crystal	space group	case	measured	theory	cell volume per atom [Å^3/atom]
C₂SiTi	Pmc2₁	-	-	SevenNet-0 (machine-learned potential)	12
Cl₆Rb₂Se	Fm3̄m	-	volume = 27.59 Å³/atom (diffraction)	DFT (r2SCAN)	28
BaPbW2O6	Fm-3m	-	-	DFT (r2SCAN)	13
HfTe	P6̄m2	at 2 GPa	-	DFT (r2SCAN)	23